Computed values

## indium monotelluride [P63/mmc], -1.2% biaxial strain in the (0001) plane
HSE06@PBE results
calculated smallest direct gap: 1.088 eV
observed: InTe (P63/mmc): band gap 1.8 eV (film, 2 layers, scanning tunnelling spectroscopy)